Calculated properties

Task: estimate the HSE result for Ba2AuP [R3m, no. 160].
Answer: lattice parameter a 4.645 angstrom, c 24.14 angstrom, D_calc 5.550 g/cm3 and mean nearest-neighbour distance 3.262 angstrom

Q: What does SevenNet-0+D3(BJ) (machine-learned potential) give for C4H12CuN2O4 [P21/c] (at 0.5 GPa)?
A: The volume is 8.2 Å^3/atom.
In experiments on C4H12CuN2O4 (P21/c) at ambient pressure, the volume is 8.71 Å³/atom (295 K, diffraction).